formula  space group  case  functional  remark  result  experiment
indium gallium phosphide (InGaP2)  Cm, No. 8  +0.75% uniaxial strain along [100]  PET-OMat-S (machine-learned potential)  -  total energy per atom referenced to zero strain 0.456 meV/atom; uniaxial tensile stress (negative in compression) 0.791 GPa  -
ruthenium oxide (RuO2)  P42/mnm, No. 136  -  DFT-PBEsol  -  density of states within about 0.2 eV of the Fermi energy 0.573 states/eV per atom  -
SnGe2SiO8  C2/m  -1% biaxial strain in the (001) plane  DFT (r2SCAN)  -  longest O–X distance (X = first-shell neighbor) 2.028 Å; strain along the (001) plane normal 1.050 %  -
tetradymite-type Sb2SeTe2  R-3m, No. 166  +1% biaxial strain in the (0001) plane  PBE+D3(BJ)  -  V/N 29.9 Å³ per atom  unstrained Sb2SeTe2 (R-3m): volume 30.32 Å³/atom (302 K, diffraction)
indium scandium oxide (InSc3O6)  Cm, No. 8  -  DFT-PBEsol  doubtful  lattice parameter c 6.762 Å; angle β between the conventional lattice vectors a and c 106.8 degrees  -
mercury magnesium sulfide (HgMgS2)  P3m1, No. 156  -  PBE+D3(BJ)  -  elastic-constant Debye temperature TD 203.5 K  -
strontium aluminum niobium oxide (Sr2AlNbO6)  P4/mmm, No. 123  on the lattice of Sr2ScNbO6  HSE03  -  theoretical direct band gap 2.338 eV  -
L12 CuPt3  Pm-3m  +1.2% shear strain between [110] and [001]  DFT-PBE  -  average nearest-neighbor distance ⟨dNN⟩ 2.742 Å; minimum first-shell coordination distance d_min of Pt 2.742 Å; longest Pt–X distance (X = first-shell neighbor) 2.765 Å  -
cobalt palladium silicide (CoPdSi2)  P21, No. 4  -1.2% uniaxial strain along [100]  DFT-PBEsol  -  theoretical VBM–CBM gap 0.00 eV  -
gallium nitride (GaN)  -  +1.5% uniaxial strain along [11-20]  vdW-DF-cx  without LO-TO splitting  highest Γ-point phonon frequency 657 1/cm  unstrained GaN (P63mc): highest zone-centre phonon 692 cm⁻¹ (300 K, inelastic x-ray scattering)
tungsten molybdenum oxide (WMoO6)  P4cc, No. 103  -2.25% biaxial strain in the (001) plane  DFT-PBEsol  doubtful  electron band mass 0.26 m_e  -
NaSbF4  R-3m, No. 166  -  DFT-PBE  -  C33 58.34 GPa; C44 21.85 GPa  -
scandium indium oxide (ScInO3)  P63/mmc, No. 194  -  DFT-PBE  -  a 3.519 Å; lattice parameter c 12.43 Å; mass density 5.175 g/cm3; average nearest-neighbor distance ⟨dNN⟩ 2.132 Å  -
Nb2TaRu3 intermetallic  P4/mmm, No. 123  -  DFT-PBE  -  mass density 11.58 g/cm3; average nearest-neighbor distance ⟨dNN⟩ 2.726 Å; a 3.060 Å; lattice parameter c 10.26 Å; mean bond length between the Nb site and its 8 nearest neighbours 2.791 Å  -
Ni3PtGeSi3  Pm, No. 6  -  DFT-PBE  -  density of states within about 0.2 eV of the Fermi energy 0.315 states/eV per atom  -
SnSi3CGe3  Cm, No. 8  +3% biaxial strain in the (001) plane, other dimensions held  DFT-PBEsol  -  theoretical VBM–CBM gap 0.00 eV  -
Mg4TeO7  F-43m  -3.6% biaxial strain in the (001) plane, other dimensions held  DFT-PBEsol  -  electron band mass 0.31 m_e  -
Ga8Te2Se3S3  P3m1, No. 156  -  PBE+D3(BJ)  -  heat of formation -0.52 eV per atom  -
AlGaAsSb  P3m1, No. 156  -  DFT (r2SCAN)  -  V/N 25.8 Å³ per atom  -
cadmium zinc selenide (CdZnSe2)  R3m, No. 160  -  HSE06@PBE  -  theoretical direct band gap 1.604 eV  CdZnSe2 (alloy, F-43m): band gap 2.1 eV (experimental value quoted from Adachi's 2009 compilation)
hafnium titanium silicide (HfTiSi2)  Pmn21, No. 31  +1% uniaxial strain along [100]  DFT-PBEsol  -  theoretical VBM–CBM gap 0.00 eV  -
C15 HfV2  Fd-3m  -1% biaxial strain in the (001) plane  SevenNet-0 (machine-learned potential)  -  V/N 16.3 Å³ per atom  unstrained HfV2 (Fd-3m): volume 16.97 Å³/atom (diffraction)
calcite-type GaBO3  R-3c  -1.2% biaxial strain in the (0001) plane  DFT-PBEsol  -  V/N 8.5 Å³ per atom  unstrained GaBO3 (R-3c): volume 8.53 Å³/atom (100 K, diffraction)
Al2Se2Te  R3m, No. 160  -  DFT (LDA)  -  V/N 22.5 Å³ per atom  -
mercury zinc sulfide (HgZnS2)  P3m1, No. 156  +0.8% uniaxial strain along [0001]  Stillinger-Weber (force field)  -  V/N 22.4 Å³ per atom  -
HfTi3O8  C2/m  +1.5% uniaxial strain along [001]  GFN1-xTB (tight binding)  -  hole effective mass (harmonic mean over directions) 0.818 m_e; total energy per atom referenced to zero strain 0.855 meV/atom; uniaxial tensile stress (negative in compression) 1.939 GPa  -
Ti2TaMoAl12 intermetallic  P4/mmm, No. 123  +3% shear strain between [110] and [001]  DFT (r2SCAN)  -  density of states within about 0.4 eV of the Fermi energy 0.286 states/eV per atom; total energy per atom referenced to zero strain 4.948 meV/atom; τ_shear 3.417 GPa  -
Co3Fe intermetallic  C2/m, No. 12  -  SevenNet-0 (machine-learned potential)  -  softest optical mode frequency at q = 0 (negative if unstable) 110.7 1/cm  -
CrVCN  R3m  -  DFT-PBE  -  V/N 8.9 Å³ per atom  -
magnesium tin oxide (MgSnO2)  P4mm, No. 99  -  SevenNet-l3i5 (machine-learned potential)  doubtful: it includes the strain energy of another functional's geometry  heat of formation -1.75 eV per atom  -
Zr2N2O  P21/m  +3% biaxial strain in the (001) plane  PET-MAD-S 1.6 (machine-learned potential)  without LO-TO splitting  highest Γ-point phonon frequency 678 1/cm  -
Pt4Pb7Sb  R3  -  DFT-PBE  -  density of states within about 0.4 eV of the Fermi energy 0.513 states/eV per atom  -